Calculated properties

Li$_{2}$Mg$_{22}$N$_{7}$F$_{25}$ in #123, gap: HSE06 | the Bethe-Salpeter equation (on r2SCAN's bands) | BSE binding energy of the lowest singlet exciton: 0.810 eV | total oscillator strength of the first bright excitonic transition: 0.54 per nm³ | oscillator strength f of the lowest-energy bright exciton, maximized over light polarization: 0.8 per nm³ | singlet–triplet energy gap ΔE$_{ST}$: 76.1 meV
SiHSeF in Pm, gap: HSE06 | the Bethe-Salpeter equation (on r2SCAN's bands) | BSE binding energy of the lowest singlet exciton: 1.206 eV | first bright exciton energy above S$_{1}$: 0.000 meV | energy of the first non-dark singlet exciton relative to the lowest singlet: 0.000 meV | total oscillator strength of the first bright excitonic transition: 0.12 per nm³ | oscillator strength f of the lowest-energy bright exciton, maximized over light polarization: 0.4 per nm³ | singlet–triplet energy gap ΔE$_{ST}$: 263.6 meV
Ba$_{8}$Ta$_{16}$PoO$_{24}$(PO$_{3}$)(PO$_{4}$)$_{15}$ in #146, gap: HSE06 | the Bethe-Salpeter equation (on r2SCAN's bands) | BSE binding energy of the lowest singlet exciton: 0.612 eV | singlet–triplet energy gap ΔE$_{ST}$: 8.3 meV
Cs6Ta5NbBrF35 in P1, gap: HSE06 | the Bethe-Salpeter equation (on r2SCAN's bands) | BSE binding energy of the lowest singlet exciton: 2.654 eV | singlet–triplet energy gap ΔE$_{ST}$: 268.0 meV
Rb5Ti4O6F9 in Cm | the Bethe-Salpeter equation (on r2SCAN's bands) | BSE binding energy of the lowest singlet exciton: 1.330 eV | first bright exciton energy above S$_{1}$: 192 meV | energy of the first non-dark singlet exciton relative to the lowest singlet: 159 meV | total oscillator strength of the first bright excitonic transition: 0.33 per nm³ | oscillator strength f of the lowest-energy bright exciton, maximized over light polarization: 1.0 per nm³
K$_{12}$(AsO$_{5}$)(AsO$_{4}$)$_{3}$ in #1, gap: HSE06 | the Bethe-Salpeter equation (on r2SCAN's bands) | BSE binding energy of the lowest singlet exciton: 2.943 eV | energy of the first non-dark singlet exciton relative to the lowest singlet: 512 meV | singlet–triplet energy gap ΔE$_{ST}$: 1155.9 meV
Cs2HfI4Br2 in C2/m, gap: G0W0 | the Bethe-Salpeter equation (on r2SCAN's bands) | BSE binding energy of the lowest singlet exciton: 0.904 eV | first bright exciton energy above S$_{1}$: 204 meV | energy of the first non-dark singlet exciton relative to the lowest singlet: 204 meV | total oscillator strength of the first bright excitonic transition: 0.45 per nm³ | oscillator strength f of the lowest-energy bright exciton, maximized over light polarization: 1.3 per nm³ | singlet–triplet energy gap ΔE$_{ST}$: 217.8 meV
Rb$_{4}$Nb$_{4}$SbO$_{6}$(B$_{2}$O$_{5}$)$_{3}$(BO$_{3}$) in #1, gap: HSE06 | the Bethe-Salpeter equation (on r2SCAN's bands) | BSE binding energy of the lowest singlet exciton: 1.172 eV | energy of the first non-dark singlet exciton relative to the lowest singlet: 0.000 meV | singlet–triplet energy gap ΔE$_{ST}$: 310.1 meV
Ge$_{2}$NbOF$_{7}$ in #7, gap: HSE06 | the Bethe-Salpeter equation (on r2SCAN's bands) | BSE binding energy of the lowest singlet exciton: 1.580 eV | first bright exciton energy above S$_{1}$: 224 meV | energy of the first non-dark singlet exciton relative to the lowest singlet: 224 meV | total oscillator strength of the first bright excitonic transition: 0.15 per nm³ | oscillator strength f of the lowest-energy bright exciton, maximized over light polarization: 0.5 per nm³ | singlet–triplet energy gap ΔE$_{ST}$: 241.8 meV
K$_{3}$BiCl$_{6}$ in #14 | the Bethe-Salpeter equation (on r2SCAN's bands) | BSE binding energy of the lowest singlet exciton: 1.672 eV | first bright exciton energy above S$_{1}$: 0.000 meV | energy of the first non-dark singlet exciton relative to the lowest singlet: 0.000 meV | total oscillator strength of the first bright excitonic transition: 0.35 per nm³ | oscillator strength f of the lowest-energy bright exciton, maximized over light polarization: 1.1 per nm³ | singlet–triplet energy gap ΔE$_{ST}$: 802.8 meV
α-Ga$_{2}$O$_{3}$, gap: G0W0 | the Bethe-Salpeter equation (on r2SCAN's bands) | BSE binding energy of the lowest singlet exciton: 0.241 eV | first bright exciton energy above S$_{1}$: 0.000 meV | energy of the first non-dark singlet exciton relative to the lowest singlet: 0.000 meV | total oscillator strength of the first bright excitonic transition: 0.67 per nm³ | oscillator strength f of the lowest-energy bright exciton, maximized over light polarization: 1.0 per nm³ | singlet–triplet energy gap ΔE$_{ST}$: 19.1 meV [measured: exciton binding 0.11 eV (from a fit to a strongly broadened absorption onset, by optical absorption and ellipsometry)]
Te$_{2}$SO$_{7}$ in #31, gap: HSE06 | the Bethe-Salpeter equation (on r2SCAN's bands) | BSE binding energy of the lowest singlet exciton: 0.710 eV | first bright exciton energy above S$_{1}$: 0.000 meV | energy of the first non-dark singlet exciton relative to the lowest singlet: 0.000 meV | total oscillator strength of the first bright excitonic transition: 3.07 per nm³ | oscillator strength f of the lowest-energy bright exciton, maximized over light polarization: 9.2 per nm³ | singlet–triplet energy gap ΔE$_{ST}$: 415.7 meV
Na$_{2}$Sr$_{4}$(O$_{2}$)$_{5}$ in #14, gap: G0W0 | the Bethe-Salpeter equation (on r2SCAN's bands) | BSE binding energy of the lowest singlet exciton: 2.327 eV | energy of the first non-dark singlet exciton relative to the lowest singlet: 31 meV | singlet–triplet energy gap ΔE$_{ST}$: 1043.9 meV
TlLa$_{11}$Nb$_{4}$O$_{28}$ in #6 | the Bethe-Salpeter equation (on r2SCAN's bands) | BSE binding energy of the lowest singlet exciton: 0.623 eV | total oscillator strength of the first bright excitonic transition: 0.17 per nm³ | oscillator strength f of the lowest-energy bright exciton, maximized over light polarization: 0.5 per nm³ | singlet–triplet energy gap ΔE$_{ST}$: 548.3 meV
Na$_{3}$HI$_{2}$ in #62, gap: HSE06 | the Bethe-Salpeter equation (on r2SCAN's bands) | BSE binding energy of the lowest singlet exciton: 0.652 eV | first bright exciton energy above S$_{1}$: 55 meV | energy of the first non-dark singlet exciton relative to the lowest singlet: 55 meV | total oscillator strength of the first bright excitonic transition: 0.17 per nm³ | oscillator strength f of the lowest-energy bright exciton, maximized over light polarization: 0.5 per nm³
ordered BSe$_{0.5}$S$_{0.5}$ in #11 | the Bethe-Salpeter equation (on r2SCAN's bands) | BSE binding energy of the lowest singlet exciton: 0.336 eV | first bright exciton energy above S$_{1}$: 0.000 meV | energy of the first non-dark singlet exciton relative to the lowest singlet: 0.000 meV | total oscillator strength of the first bright excitonic transition: 0.10 per nm³ | oscillator strength f of the lowest-energy bright exciton, maximized over light polarization: 0.3 per nm³ | singlet–triplet energy gap ΔE$_{ST}$: 66.9 meV